With HSEsol, we obtain for a nanosheet of zirconium disulphide (in the ZrSe₂ lattice) a theoretical smallest valence-to-conduction band gap at the same k-point of 2.588 eV. Calculations on BAl₃N₄ (space group Pmm2, #25) with GW (G₀W₀@PBEsol) yield a theoretical smallest valence-to-conduction band gap at the same k-point of 4.343 eV. With r²SCAN, we obtain for V2WMoS8 (space group P-6m2) (+1.5% biaxial strain in the (0001) plane) an electronic density of states near the Fermi level (within about 0.4 eV) of 0.125 states/eV per atom, a spin polarisation of the electronic states near the Fermi level of -2.51 % and a maximum site-projected spin moment of 1.046 Bohr magnetons. Calculations on CuAlAsCl (space group R3m, #160) ((0001) in-plane biaxial strain of +1.2%) with PET-OMat-S (machine-learned potential) yield a volume per atom of 22.8 Å3/atom. With SCAN, we obtain for BiNbSe₄ (space group P6̄m2, #187) an electronic density of states near the Fermi level (within about 0.2 eV) of 0.804 states/eV per atom. Calculations on HfWO4 (space group Cmmm) (-3% uniaxial strain along [001]) with r²SCAN (remark: doubtful) yield a uniaxial tensile stress (negative in compression) of -6.425 GPa. Calculations on GeHf5N8 (space group I-4) (-0.75% biaxial strain in the (001) plane) with GGA-PBE yield an average electron effective mass of 0.67 m_0. Calculations on Mg₁₀TlIn (space group C2, #5) ((001) in-plane biaxial strain of -3.6%) with GGA-PBEsol yield a theoretical electronic band gap of 0.00 eV. Calculations on LaPt (space group Cmcm, #63) with PET-OMat-S (machine-learned potential) yield a formation energy from the elements of -1.18 eV per atom. In the lab, LaPt (Cmcm) shows a formation enthalpy of -199 kJ/mol (298 K, high temperature calorimetry). With GGA-PBE, we obtain for manganous sulfide (space group R3̄m, #166) (uniaxial strain ε = -0.8% along [0001]) a volume per atom of 16.8 Å3/atom. In experiments on unstrained MnS (F-43m), the volume is 21.95 Å³/atom (diffraction). Calculations on CuAu-ordered Ga₂PAs with GFN1-xTB (tight binding) yield a volume per atom of 23.2 Å3/atom. Calculations on NiPt (space group P2) with MEAM (force field) yield a volume per atom of 13.1 Å3/atom. Calculations on Li₂CrF₆ (space group P4₂/mnm, #136) (+1% [001] uniaxial strain, lateral dimensions fixed) with vdW-DF-C09 yield a theoretical electronic band gap of 0.00 eV. With PET-OMat-S+D3(BJ) (machine-learned potential), we obtain for WMoS₄ (space group R3m, #160) ((0001) in-plane biaxial strain of +1.5%) a volume per atom of 17.9 Å3/atom. Calculations on LiAg₂Ge (space group Fm3̄m, #225) with r²SCAN yield a min. optical phonon freq. at Γ (imag. as negative) of 91.17 cm^-1. Calculations on KLiTaNbO₆ (space group R3, #146) with GGA-PBE yield a formation energy from the elements of -2.59 eV per atom. Calculations on Ni₂Cu₃ (space group C2/m, #12) ((001) in-plane biaxial strain of -2%) with GGA-PBE yield a strain energy Es of 7.553 meV per atom and a mean biaxial stress (tension positive) of -5.069 GPa. Calculations on YFO (space group Pm3̄m, #221) with GGA-PBEsol yield an electronic density of states near the Fermi level (within about 0.2 eV) of 0.490 states/eV per atom, a spin polarisation of the electronic states near the Fermi level of -67.09 % and a maximum site-projected spin moment of 2.315 Bohr magnetons. With r²SCAN, we obtain for BaCoF₄ (space group Cmc2₁, #36) ((001) in-plane biaxial strain of +1%) a volume per atom of 14.9 Å3/atom. As measured, unstrained BaCoF4 (Cmc21) has a volume of 15.02 Å³/atom (diffraction). Calculations on cadmium metaarsenate (space group P3̄1m, #162) (+1.5% biaxial strain parallel to (0001), zero out-of-plane strain) with GGA-PBEsol yield a static k value of 12.0. With PET-MAD-S 1.6 (machine-learned potential), we obtain for Pt2Ga3Sn (space group R3m) a compression modulus of 102 GPa. With GGA-PBE, we obtain for SrAl₂HfO₆ (space group I4̄2m, #121) an average electron effective mass of 1.16 m_0. Calculations on CeFeCoGe₂ (space group I4̄m2, #119) with GGA-PBEsol yield a cell parameter a of 3.998 Å, a length of lattice vector c of 9.895 Å, a ρ of 8.404 g/cm3, a mean distance to the closest neighbouring atom of 2.477 Å, a shortest Ce–neighbor distance in the first coordination shell of 3.111 Å and a longest Ce–neighbour distance in the first coordination sphere of 3.180 Å. Calculations on D022 TiAl3 (space group I4/mmm) with GGA-PBEsol yield a ρ of 3.434 g/cm3, a mean distance to the closest neighbouring atom of 2.700 Å, a cell parameter a of 3.818 Å, a length of lattice vector c of 8.547 Å and a mean bond length between the Ti site and its 12 nearest neighbours of 2.810 Å. When it is measured, the density is 3.4 g/cm³ and a = 3.848, c = 8.596 Å. Calculations on Mg₂CdZn₂O₅ (space group R3m, #160) with MACE-MPA-0 (machine-learned potential) yield a min. optical phonon freq. at Γ (imag. as negative) of 46.13 cm^-1. Calculations on Ag₂ClI (space group Amm2, #38) with LDA (remark: doubtful: it relaxed to a cell whose proportions differ from the given one's by over 8%) yield a formation energy from the elements of -0.55 eV per atom. With PET-OMAD-S (machine-learned potential), we obtain for cubic Laves phase SrAl₂ a volume per atom of 22.9 Å3/atom. With GLLB-SC, we obtain for MgCdZn₂Te₄ (space group Pm, #6) a hole eff. mass (directional harmonic avg.) of 0.298 m_0. Calculations on Mg2PtPd (space group Fm-3m) (-1% uniaxial strain along [111]) with r²SCAN yield an electronic density of states near the Fermi level (within about 0.2 eV) of 0.346 states/eV per atom, a ⟨vF⟩ of 8.125 10⁵ m/s, a strain energy Es of 0.952 meV per atom and a uniaxial tensile stress (negative in compression) of -1.960 GPa. With SevenNet-0 (machine-learned potential), we obtain for LaYFe₂O₆ (space group P4/mmm, #123) a min. optical phonon freq. at Γ (imag. as negative) of -271.1 cm^-1. Calculations on CoFe (space group P-6m2) with LDA yield a C13 of 185.6 GPa, a C33 of 637.1 GPa, a C44 of 127.6 GPa, an isotropic Poisson ratio (VRH) of 0.284, a longitudinal sound speed in the polycrystalline material of 7.472 km/s and an isotropic aggregate VS of 4.105 km/s. Calculations on W₅Ge₃Si₇ (space group Fmm2, #42) (uniaxial strain ε = +1% along [100]) with GGA-PBE yield a volume per atom of 14.3 Å3/atom.